Calculated properties

Experiment gives unstrained TaCr2 (P63/mmc) a volume of 14.11 Å³/atom (diffraction).
Q: What does HSE give for cubic TaCr2 in Fd-3m (+0.75% (111) biaxial strain)?
A: The cell volume per atom is 13.6 Å³/atom.